Calculated properties

Task: estimate the HSE06 result for thortveitite-type magnesium diarsenate [C2/m] (remark: doubtful: it includes the strain energy of another functional's geometry).
Answer: formation enthalpy -1.97 eV/atom

Task: estimate the optB88-vdW result for GeCO4 [I-4].
Answer: minimum optical phonon frequency ω_min at the Γ point (imaginary modes negative) 200.6 1/cm, onset energy of strong light absorption (abs. coeff. 10/μm) 5.072 eV, optical reflectance for 589 nm light 9.294 %, n at 589 nm 1.877, extinction coefficient at 589 nm 0.000 and n at 193 nm 1.675

Task: estimate the r2SCAN+SOC result for KBe4As3 [P4/mmm].
Answer: electron effective mass 0.40 m_0

Task: estimate the PBEsol+DMFT result for Cu3BaO4 [Cmmm] (-1.5% strain applied along the [100] axis).
Answer: largest lasting magnetic moment of any d shell in the paramagnetic regime 0.445 μ_B, highest instantaneous on-site magnetic moment of the d electrons 0.904 μ_B and quasiparticle mass enhancement 3.026

Task: estimate the r2SCAN result for Pb3Ge5Se2Te6 [Cm] (uniaxial ε_[100] = +1%, ε_⊥ = 0) (remark: doubtful).
Answer: hole effective mass (harmonic mean over directions) 0.295 m_0

Task: estimate the HSE06 result for GaAl2LuN4 [Cmmm].
Answer: calculated band-gap energy 3.40 eV

Q: What does rev-vdW-DF2 give for Sn2Li2YCa [P-3m1]?
A: The calculated band-gap energy is 0.00 eV.

Q: What does HSE06 give for Al3Cu4 [R3]?
A: The atomic volume is 13.2 Å³ per atom.

Q: What does PBEsol+SOC give for Gd2CN2O2 [P-3m1] ((0001) in-plane biaxial strain of +0.75%)?
A: The hole effective mass (harmonic mean over directions) is 2.832 m_0, the highest spin magnetic moment among all atomic sites is 6.738 μ_B and the maximum magnitude of the site-projected orbital moment is 0.015 μ_B.

Task: estimate the r2SCAN result for MnLi2SiSe4 [I-42m] ((001) in-plane biaxial strain of +2.25%) (remark: doubtful).
Answer: hole effective mass (harmonic mean over directions) 0.731 m_0

Task: estimate the r2SCAN result for CsCu2P [I41/amd].
Answer: atomic volume 30.0 Å³ per atom

Q: What does r2SCAN+rVV10 give for Hf2NbSe2Te4 [P3m1]?
A: The electronic density of states near the Fermi level (within about 0.2 eV) is 0.546 states/eV per atom.

Task: estimate the N12-SX result for a 2D form of Ge2SeTe (biaxial in-plane strain ε = +1.5%) (remark: doubtful: it relaxed to a cell whose proportions differ from the given one's by over 8%).
Answer: E_vac − E_VBM 4.60 eV

Task: estimate the r2SCAN result for BiLi5O5 [C2/m].
Answer: formation enthalpy -1.83 eV/atom

Q: What does vdW-DF give for SnSiO4 [P312] (P312 order with 12% unlike pairs) (remark: doubtful: it includes the strain energy of another functional's geometry)?
A: The formation enthalpy is -1.91 eV/atom.

Task: estimate the GLLB-SC result for Al3Ga5Se5S3 [P3m1] (P = 1.5 GPa).
Answer: hole effective mass (harmonic mean over directions) 0.537 m_0

Task: estimate the LDA result for ZrNbO4 [R-3m] (remark: without LO-TO splitting).
Answer: highest phonon wavenumber at q = 0 (without LO–TO splitting) 590 1/cm

Q: What does r2SCAN+D3(BJ) give for SiF4 (silicon(IV) fluoride) [I-43m] (P = 2 GPa) (remark: doubtful)?
A: The atomic volume is 12.9 Å³ per atom.

Q: What does r2SCAN give for Zn2SnCd2Te5 [P1] (Cm ordered phase, 37% dissimilar pairs) (remark: doubtful)?
A: The E − E(Imm2 ordering) is -9.182 meV/atom.

Task: estimate the HSE06 result for La4Ge2SSe [Cmmm].
Answer: calculated band-gap energy 0.00 eV

Q: What does r2SCAN give for ZnCdCs4Ge2 [C2/m] ((001) in-plane biaxial strain of -3%)?
A: The a-axis lattice constant is 7.917 Å, the lattice constant b is 11.34 Å, the cell length c is 6.960 Å, the ρ is 4.544 g/cm^3, the average nearest-neighbor distance is 3.127 Å and the minimum first-shell distance around Ge is 2.400 Å.

Q: What does PET-OMAD-S (machine-learned potential) give for L12 Pt3Ti (+1% strain applied along the [001] axis)?
A: The atomic volume is 14.8 Å³ per atom.
When unstrained Pt3Ti (Pm-3m) is measured, the volume is 14.80 Å³/atom (diffraction).

Q: What does HSE06 give for Hf3S2Te4 [P3m1]?
A: The electronic density of states near the Fermi level (within about 0.2 eV) is 0.090 states/eV per atom.

Q: What does HSE06+D3 give for C4H5ClN2O4 [P21/c] (P = 1.5 GPa)?
A: The a-axis lattice constant is 5.080 Å, the lattice constant b is 8.424 Å, the cell length c is 14.84 Å, the ρ is 1.973 g/cm^3, the average nearest-neighbor distance is 1.196 Å and the minimum first-shell distance around Cl is 1.426 Å.
Experimentally, C4H5ClN2O4 (P21/c) has a = 5.276, b = 8.627 Å (294 K, diffraction, on the paper's own axes).

Task: estimate the PBEsol result for In2Sc3N5 [Immm].
Answer: incompressibility 197 GPa

Q: What does r2SCAN+SOC give for Sc5AsTe4 [Immm]?
A: The electronic density of states near the Fermi level (within about 0.2 eV) is 0.708 states/eV per atom.

Task: estimate the PBEsol result for TiAl3-type Pt3V ((001) in-plane biaxial strain of +1.2%).
Answer: calculated band-gap energy 0.00 eV

Task: estimate the MACE-MPA-0 (machine-learned potential) result for InYOS2 [P4/nmm].
Answer: formation enthalpy -1.86 eV/atom

Task: estimate the vdW-DF-C09 result for AgBaPO4 [P-42c].
Answer: atomic volume 19.3 Å³ per atom

Task: estimate the MACE-MPA-0 (machine-learned potential) result for Cu2GeO3 [Imm2].
Answer: formation enthalpy -0.99 eV/atom

Task: estimate the MGGAC result for Sc3SiCP2N [Pm].
Answer: electronic density of states near the Fermi level (within about 0.2 eV) 0.043 states/eV per atom

Task: estimate the PBEsol result for CuAg2SbS4 [I-42m].
Answer: atomic volume 21.7 Å³ per atom